According to r²SCAN+rVV10, PdSeO3 (P2_1/m) (remark: without LO-TO splitting) has a maximum zone-center phonon frequency (no LO-TO splitting) of 780 cm-1. According to DFT-PBEsol, CsRbK2I4 (P2/m) (at 4 GPa) (remark: without LO-TO splitting) has a maximum zone-center phonon frequency (no LO-TO splitting) of 165 cm-1. At the PET-OMat-S (machine-learned potential) level, SnIn2CaO6 (R3) (at 6 GPa) (remark: without LO-TO splitting) shows a maximum zone-center phonon frequency (no LO-TO splitting) of 607 cm-1. According to DFT-PBEsol, BiYNa2Te3Se (Pm) (-2% biaxial strain in the (010) plane) (remark: without LO-TO splitting) has a maximum zone-center phonon frequency (no LO-TO splitting) of 183 cm-1. According to DFT-r2SCAN, TiW2Si2C5 (R3m) (+3% uniaxial strain along [0001], other dimensions held) (remark: without LO-TO splitting) has a maximum zone-center phonon frequency (no LO-TO splitting) of 751 cm-1. At the DFT-r2SCAN level, Cd3BeSe2Te2 (Cmm2) (remark: without LO-TO splitting) shows a maximum zone-center phonon frequency (no LO-TO splitting) of 403 cm-1. According to DFT-PBEsol, Ru2La (Fd-3m) (on the lattice of LaCo2) (remark: without LO-TO splitting) has a maximum zone-center phonon frequency (no LO-TO splitting) of 375 cm-1. At the DFT-PBEsol level, ordered Ga0.2Al0.8N (Immm) (at 3 GPa) (remark: without LO-TO splitting) shows a maximum zone-center phonon frequency (no LO-TO splitting) of 780 cm-1. According to DFT-HSE06, InLuF4 (C2/c) (remark: without LO-TO splitting) has a maximum zone-center phonon frequency (no LO-TO splitting) of 548 cm-1. According to DFT-PBEsol, Ag3LiNa2C6 (R32) (+0.75% uniaxial strain along [11-20]) (remark: without LO-TO splitting) has a maximum zone-center phonon frequency (no LO-TO splitting) of 1977 cm-1. At the DFT-r2SCAN level, Ni2Pd2V (C2/m) (remark: without LO-TO splitting) shows a maximum zone-center phonon frequency (no LO-TO splitting) of 244 cm-1. At the DFT-PBEsol level, VYO4 (P2/c) (remark: doubtful: it relaxed to a cell whose proportions differ from the given one's by over 8%; without LO-TO splitting) shows a maximum zone-center phonon frequency (no LO-TO splitting) of 799 cm-1. When VYO4 (I41/amd) is measured, the highest zone-centre phonon is 892 cm⁻¹ (Raman scattering).